DFT results

r2SCAN run on Cu2SO5 (C2/m) finished: density = 4.150 g/cm³, mean distance to the nearest neighbour = 1.630 Å, lattice constant a = 9.358 Å, lattice constant b = 6.359 Å, lattice constant c = 7.654 Å, β of the conventional cell = 122.8 ° [lab value: density = 4.17 g/cm³ (dolerophanite), a = 9.37, b = 6.319, c = 7.639 Å (on the paper's own axes)]
HSE06 run on CsLaTeS (P1) finished: density = 4.680 g/cm³, mean distance to the nearest neighbour = 3.156 Å, lattice constant a = 7.852 Å, lattice constant b = 7.867 Å, lattice constant c = 8.990 Å, mean distance from S to its 3 nearest neighbours = 2.915 Å
r2SCAN run on Rb2SnBrCl5 (I4mm, No. 107) finished: density = 3.330 g/cm³, mean distance to the nearest neighbour = 2.732 Å, lattice constant a = 7.279 Å, lattice constant c = 10.29 Å, mean distance from Br to its nearest neighbour = 2.602 Å, mean distance from Cl to its nearest neighbour = 2.451 Å
PBEsol run on TaV2Pt (Ama2, No. 40) finished: density = 13.45 g/cm³, mean distance to the nearest neighbour = 2.516 Å, lattice constant a = 4.870 Å, lattice constant b = 6.985 Å, lattice constant c = 6.937 Å, mean distance from V to its 14 nearest neighbours = 2.847 Å